orthorhombic W₃GeSi₅ [Imm2], biaxial ε_∥ = -1.6%, (001) plane; PET-MAD-S 1.6 (machine-learned potential); volume: 13.3 Å³ per atom
zinc-blende GaSb; PBE+D3(BJ); volume: 28.7 Å³ per atom
tetragonal Mg₄AsI₅ [I4/mmm]; PBE+D3(BJ); volume: 32.7 Å³ per atom
trigonal Ga₂TaNbN₄ [P3m1], P3m1 ordering, 10% unlike pairs; MACE-MPA-0 (machine-learned potential); volume: 10.4 Å³ per atom
triclinic LiMnO₂ [P1̄], biaxial ε_∥ = -4.5%, (001) plane; MACE-MPA-0+D3(BJ) (machine-learned potential); volume: 8.9 Å³ per atom [observed: unstrained LiMnO2 (Pmmn): volume = 9.17 Å³/atom (diffraction)]
tetragonal KAgNiP₂ [I4̄m2]; GGA-PBEsol; volume: 16.9 Å³ per atom
rutile GeO2 [P42/mnm]; PET-OMat-S (machine-learned potential); volume: 9.8 Å³ per atom [observed: volume = 9.26 Å³/atom (diffraction)]
Cr3C2N [P-62m], -1.6% biaxial strain in the (0001) plane; AM05 (remark: doubtful); volume: 7.7 Å³ per atom
tetragonal LaYAl₂O₆ [I4̄2m], uniaxial strain ε = -3.6% along [100]; GGA-PBEsol; volume: 10.2 Å³ per atom
alpha-NaOH, at a pressure of 3 GPa; GGA-PBE; volume: 10.1 Å³ per atom [observed: NaOH (P21/m) at ambient pressure: volume = 10.98 Å³/atom (diffraction)]
KNbO3 [Amm2]; GGA-PBE; volume: 13.4 Å³ per atom [observed: volume = 12.94 Å³/atom (diffraction)]
hexagonal W₃AlC₂ [P6₃/mmc]; PET-OMAD-S (machine-learned potential); volume: 12.2 Å³ per atom
orthorhombic TaWCN [Pmn2₁]; PET-MAD-S 1.6 (machine-learned potential); volume: 10.7 Å³ per atom
rhombohedral Li₂Cd₂NAs [R3m], at a pressure of 5 GPa; PET-OMat-S (machine-learned potential); volume: 15.8 Å³ per atom
monoclinic TiVSiGe [Pm], biaxial ε_∥ = -1.6%, (010) plane; GGA-PBEsol; volume: 13.9 Å³ per atom
WTi3Si4 [Pm]; GGA-PBE; volume: 14.7 Å³ per atom
C16 Zr₂Ni; LAK; volume: 19.3 Å³ per atom [observed: volume = 18.47 Å³/atom (diffraction)]
orthorhombic TiTaMo₂ [Imm2], biaxial ε_∥ = +3%, (100) plane; GGA-PBEsol; volume: 16.5 Å³ per atom
trigonal Hf₂TiO₆ [P3̄m1]; PET-OMat-S (machine-learned potential); volume: 10.4 Å³ per atom
hexagonal GaAs [P6₃/mmc]; GFN1-xTB (tight binding); volume: 19.8 Å³ per atom [observed: GaAs (F-43m): volume = 22.59 Å³/atom (diffraction)]
RuPtCu2Al8 [C222], -1.5% biaxial strain in the (001) plane; GGA-PBEsol; volume: 14.9 Å³ per atom
beta-tin Si [I4₁/amd]; GGA-PBE; volume: 15.3 Å³ per atom [observed: Si (Fd-3m): volume = 20.02 Å³/atom (298 K, diffraction)]
A15 V3Pt [Pm-3n], -1.5% biaxial strain in the (110) plane; MEAM (force field); volume: 13.9 Å³ per atom [observed: unstrained V3Pt (Pm-3n): volume = 13.95 Å³/atom (diffraction)]
MoSeTe [P-6m2], +3.6% biaxial strain in the (0001) plane; rev-vdW-DF2; volume: 24.0 Å³ per atom
trigonal Zn₄SSe₂Te [P3m1], biaxial ε_∥ = +2.4%, (0001) plane; PET-OMat-S (machine-learned potential); volume: 25.1 Å³ per atom
AlBN2 [R3m], +1% biaxial strain in the (0001) plane; PET-OMat-S (machine-learned potential); volume: 8.5 Å³ per atom
orthorhombic InB₃N₄ [Imm2]; PBE+D3(BJ); volume: 11.5 Å³ per atom
NaAgO [I4/mmm]; GGA-PBEsol; volume: 16.9 Å³ per atom [observed: volume = 17.43 Å³/atom (diffraction)]
hexagonal NbSnSe₂Te₂ [P6̄m2], at a pressure of 3 GPa; PBE+D3(BJ); volume: 23.6 Å³ per atom
monoclinic CoPt₂PdSi₄ [Pm]; r²SCAN; volume: 14.1 Å³ per atom
ω-Ta [P6/mmm]; GGA-PBE; volume: 18.6 Å³ per atom [observed: Ta (P-421m): volume = 18.41 Å³/atom (diffraction)]
monoclinic HfSnS₂Se₂ [Pm], biaxial ε_∥ = +2.4%, (100) plane; PBE+D3(BJ); volume: 24.3 Å³ per atom